- Zn2Sn2P3Sb (C2): r2SCAN+SOC cell volume per atom 24.6 Å^3/atom
- triclinic CdGa2S3Se (P1): DFT-LDA heat of formation -0.76 eV/atom
- rhombohedral ordered W0.5Mo0.5O3 (R3m), +2% axial strain in the [0001] direction: HSE06 hybrid DFT frequency of the lowest Γ-point optical mode (negative values denote imaginary frequencies) 28.78 cm-1
- PtPd3 (Cmmm): optPBE-vdW average DOS within approximately ±0.2 eV of the Fermi level 2.150 states/eV per atom, mean Fermi velocity ⟨vF⟩ 2.500 10⁵ m/s
- tetragonal Rb2KTcO4 (I-4): r2SCAN meta-GGA (remark: without LO-TO splitting) top zone-centre optical mode 802 cm-1
- orthorhombic AlB2PAs2 (Imm2), at a pressure of 10 GPa: r2SCAN meta-GGA frequency of the lowest Γ-point optical mode (negative values denote imaginary frequencies) 147.4 cm-1, average lattice thermal conductivity at 300 K 131.7 W/mK, direction-averaged lattice contribution to the thermal conductivity at 300 K with every element isotopically pure 133.0 W/mK
- monoclinic Zn2HgSe2Te (Cm), +2.25% [100]/[010] shear strain: Stillinger-Weber (force field) (remark: without LO-TO splitting) top zone-centre optical mode 321 cm-1
- Cd5SeTe4 (R3m), -1% biaxial strain in the (0001) plane: HSE06 hybrid DFT theoretical band gap 1.22 eV [measured: unstrained Cd5SeTe4 (alloy, F-43m): band gap = 1.43 eV (photoluminescence)]
- tetragonal Ta2Si (I4/mcm): PET-OMAD-S (machine-learned potential) C44 109.5 GPa, νH 0.295, longitudinal sound velocity vl (polycrystalline) 4.792 km s⁻¹, shear sound speed (polycrystalline) 2.585 km s⁻¹, Debye temperature from elastic wave velocities 342.2 K
- NaLiZrSe3 (C2/m), +0.8% biaxial strain in the (001) plane: r2SCAN meta-GGA frequency of the lowest Γ-point optical mode (negative values denote imaginary frequencies) 65.46 cm-1
- tetragonal ordered Cd0.8Zn0.2Te (I-4m2): AM05 theoretical band gap 0.83 eV [measured: Cd0.8Zn0.2Te (alloy, F-43m): optical gap = 1.57 eV (300 K, transmission cut-on energy, optical transmission)]
- rhombohedral ordered GaAs0.2Sb0.8 (R3m): PET-OMAD-S (machine-learned potential) isotropic shear modulus μ (Hill approximation) 27.24 GPa, Hill Young's modulus EH 69.34 GPa, C11 92.10 GPa, C12 32.63 GPa, C13 26.92 GPa, C33 100.6 GPa